Simulation summary

* ScGaO3 (space group R3c), +1% biaxial strain in the (0001) plane: PET-MAD-S 1.6+D3(BJ) (machine-learned potential) volume 11 Å³ per atom
* Bi2GeTe4 (space group I-4m2): DFT (r2SCAN) theoretical band gap 0.0 eV [experimental value: Bi2GeTe4 (R-3m): band gap = 0.23 eV]
* BiCuTe2 (space group Pnma): DFT (PBEsol) volume 29 Å³ per atom
* PdCo (space group P3m1): DFT-LDA density of states within about 0.2 eV of the Fermi level 0.996 states/eV per atom, mean Fermi velocity 3.329 10⁵ m/s, spin polarisation near the Fermi level -57.90 %, largest spin moment on one atom 1.841 μB [experimental value: PdCo (phase not stated): ordered moment = 2 μB (for Co, neutron diffraction)]
* CrF2MoO3 (space group P2_1/m): DFT (r2SCAN) net moment 0.6 μB per atom
* layered Li2MnO3 (space group C2/m), +0.8% uniaxial strain along [010]: DFT-LDA largest spin moment on one atom 2.521 μB, energy relative to the unstrained cell 0.328 meV/atom, uniaxial stress, positive in tension 2.110 GPa [experimental value: unstrained Li2MnO3 (C2/m): ordered moment = 2.345 μB (for Mn, 6 K, neutron powder diffraction)]
* tetragonal rutile tin(IV) oxide: GW (G₀W₀@PBE) theoretical smallest direct gap 2.436 eV [experimental value: band gap = 3.6 eV (rutile, direct, low temperature)]
* BaI2Li4Se2 (space group P4/mmm): GW (G₀W₀@PBE) theoretical smallest direct gap 3.056 eV